We ran PBEsol on Lu8O8H7F (space group R3m) (at 10 GPa) and found that its average electron effective mass is 0.83 m_0.
We ran PBEsol on monoclinic Fe2Co5Ni5 (space group C2/m, monoclinic) (under biaxial strain of -0.5% in the (010) plane) and found that its maximum distance from Ni to its first-shell neighbors is 2.482 Å and its strain perpendicular to the (010) plane is 0.587 %.
When hexagonal Ni3C (space group P6_322, hexagonal) (under biaxial strain of +2.25% in the (10-10) plane) is calculated with HSE06, the electronic density of states near the Fermi level (within about 0.2 eV) is 0.385 states/eV per atom, the E_strain is 8.777 meV per atom and the average in-plane normal stress (+ tensile, − compressive) is 6.697 GPa.
When CoPd2Ni9 (space group I4/mmm) (I4/mmm order with 56% unlike pairs) is calculated with r2SCAN, the electronic density of states near the Fermi level (within about 0.4 eV) is 1.035 states/eV per atom, the electron spin polarization in an energy window around EF is -73.19 %, the largest single-site spin moment (m_max) is 1.979 Bohr magnetons and the energy difference ΔE with respect to the P4/mmm ordered configuration is 5.065 meV per atom.
We ran rVV10 on monoclinic Ti2ZrMoSe8 (space group P2/m, monoclinic) and found that its average volume per atom is 23.0 Å^3/atom.
When triclinic C20H16Br4FeS8Se8 (space group P-1, triclinic) (under biaxial strain of -2.4% in the (010) plane) is calculated with rVV10 (remark: doubtful: the cell isn't fully relaxed), the electronic density of states near the Fermi level (within about 0.4 eV) is 0.122 states/eV per atom, the electron spin polarization in an energy window around EF is -42.04 %, the largest single-site spin moment (m_max) is 3.585 Bohr magnetons, the E_strain is 1.534 meV per atom and the average in-plane normal stress (+ tensile, − compressive) is -0.674 GPa.
When FeCo4Ni8 (space group C2/m) (at 2 GPa) is calculated with MEAM (force field), the average volume per atom is 11.0 Å^3/atom.
When cubic Ca3ZnO (space group Pm-3m, cubic) (under biaxial strain of -1% in the (110) plane) is calculated with r2SCAN, the average volume per atom is 21.9 Å^3/atom.
We ran BEEF-vdW on PdS (space group P63/mmc) and found that its average volume per atom is 16.9 Å^3/atom. In experiments on PdS (P42/m), the volume is 17.07 Å³/atom (diffraction).
When trigonal RbLiMoO4 (space group P31c, trigonal) (under biaxial strain of +1% in the (0001) plane, other dimensions fixed) is calculated with HSE06, the average nearest-neighbor distance is 1.953 Å, the d_min(Li–first shell) is 1.938 Å and the maximum distance from Li to its first-shell neighbors is 1.957 Å.
We ran r2SCAN+D3(BJ)-ATM on orthorhombic Ti2W3O12 (space group Pbcn, orthorhombic) and found that its formation energy is -2.55 eV/atom.
When Sn2PbS3 (space group I4/mmm) is calculated with HSE06, the calculated min. direct gap is 0.188 eV.
When monoclinic VSnS2Se2 (space group C2/m, monoclinic) is calculated with HSE06, the calculated energy band gap is 0.00 eV.
We ran SevenNet-l3i5 (machine-learned potential) on Pt2Ag3 (space group R-3m) and found that its formation energy is -0.01 eV/atom.
When tetragonal Ta4V5 (space group I4/mmm, tetragonal) (lattice parameters set to Ta4Nb5 values) is calculated with PBEsol, the electronic density of states near the Fermi level (within about 0.2 eV) is 1.852 states/eV per atom, the Voigt–Reuss–Hill shear modulus is 27.81 GPa, the polycrystalline Young's modulus (Hill) is 76.67 GPa, the elastic tensor component C11 is 154.2 GPa, the elastic tensor component C12 is 81.82 GPa and the elastic tensor component C13 is 80.68 GPa.
We ran r2SCAN on cubic Ti4Rh4Sb3As (space group P-43m, cubic) and found that its average volume per atom is 18.4 Å^3/atom.